Calculated properties

orthorhombic SiC in Pmm2, #25, (010)-plane biaxial strain: +2.4%
functional: r2SCAN
volume per atom: 11 Å³/atom
experimental value: unstrained SiC (R3m): volume = 10.35 Å³/atom (diffraction)

B2TaNbO8 in I-4m2, +2% uniaxial strain along [110]
functional: MACE-MPA-0 (machine-learned potential)
volume per atom: 9 Å³/atom

PbGeS2Se2, sheet, biaxial in-plane strain ε = +2.4%
functional: PET-MAD-S 1.6 (machine-learned potential)
energy relative to the unstrained structure: 11.74 meV/atom
average in-plane stress σ2D (+ tensile, − compressive): 1.870 N/m

rhombohedral YTlO3 in R32, #155
functional: GW (G0W0 from PBE)
calculated band gap: 1.7 eV